First-principles data

| formula | symmetry | case | method | volume [Å³/atom] | observed |
|---|---|---|---|---|---|
| AuHgPbP2 | Cm | -3.6% [001] uniaxial strain | GGA-PBEsol | 21.7 | - |
| CdZn2S2Se | P3m1 | -2.4% (0001) biaxial strain | Stillinger-Weber (force field) | 21.6 | - |
| Cu2NiAl | F-43m | at 10 GPa | PET-OMat-S (machine-learned potential) | 11.3 | - |
| PbGe | P6_3mc | - | rVV10 | 34.5 | - |
| Sn3Si5 | R3m | +2.4% (0001) biaxial strain | MACE-MPA-0 (machine-learned potential) | 26.5 | - |
| strontium aluminum tantalate | C2/m | +1.5% [010] uniaxial strain | PET-OMat-S (machine-learned potential) | 12.2 | - |
| TaAl | P4/mmm | - | PET-OMAD-S (machine-learned potential) | 16.3 | - |
| Hf3TiN4 | Pmm2 | -1.5% [001] uniaxial strain | r2SCAN meta-GGA | 11.0 | - |
| AlBP2 | P-3m1 | - | DFT-LDA | 13.4 | - |
| CuAl7 | P-6m2 | - | PET-OMat-S (machine-learned potential) | 15.8 | - |
| WTiS3Se | P3m1 | - | rev-vdW-DF2 | 18.9 | - |
| IrCu | P-6m2 | +1.5% (0001) biaxial strain | GGA-PBEsol | 13.3 | - |
| Pt3Zn3Sn2 | Pm | - | SevenNet-0 (machine-learned potential) | 19.0 | - |
| In2TeS | R-3m | - | DFT-LDA | 25.1 | - |
| K3S2O | P3 | - | GGA-PBE | 27.2 | - |
| InGaN2 | Pmc2_1 | -0.75% [010] uniaxial strain | GGA-PBEsol | 13.3 | - |
| Ta2Mo2GeSi7 | Imm2 | - | AM05 | 14.0 | - |
| CsCl-type YAu | - | - | PET-MAD-S 1.6 (machine-learned potential) | 23.3 | volume = 22.54 Å³/atom (diffraction) |
| platinum | - | - | GFN1-xTB (tight binding) | 17.3 | volume = 15.09 Å³/atom (diffraction) |
| Zr2CN | P4/mmm | - | GGA-PBEsol | 12.3 | - |
| HNiO2 | Cmcm | - | PET-OMat-S (machine-learned potential) | 8.3 | - |
| Co4Ge7Si | C2 | +1.5% [100] uniaxial strain | PET-OMat-S (machine-learned potential) | 14.5 | - |
| aluminum tantalate | Pnc2 | - | GGA-PBEsol | 10.1 | AlTaO4 (C2/m): volume = 11.73 Å³/atom (diffraction) |
| ScGaAl2O6 | R3 | - | r2SCAN meta-GGA | 9.5 | - |
| roquesite (copper indium sulfide) | - | -3% (100) biaxial strain | PET-OMat-S (machine-learned potential) | 21.2 | unstrained CuInS2 (I-42d): volume = 21.22 Å³/atom (diffraction) |
| NaSn3 | Pm-3m | - | MACE-MPA-0 (machine-learned potential) | 26.6 | - |
| 1T-titanium diselenide | - | +2% (0001) biaxial strain | DFT-LDA | 20.7 | unstrained TiSe2 (P-3m1): volume = 21.80 Å³/atom (diffraction) |
| WMoO6 | P4/mmm | at 9 GPa | GGA-PBE | 13.5 | - |
| rock-salt ScS | Fm-3m | - | DFT-LDA | 16.5 | volume = 17.23 Å³/atom (diffraction) |
| NbNO | I4_1md | external pressure of 16 GPa | GGA-PBE | 12.3 | NbNO (P21/c) at ambient pressure: volume = 10.65 Å³/atom (diffraction) |
| rock-salt AgBr | Fm-3m | at 6 GPa | r2SCAN meta-GGA | 21.9 | AgBr (Fm-3m) at ambient pressure: volume = 24.07 Å³/atom (diffraction) |
| VCoSi | F-43m | - | GGA-PBE | 13.2 | VCoSi (Pnma): volume = 12.23 Å³/atom (293 K, diffraction) |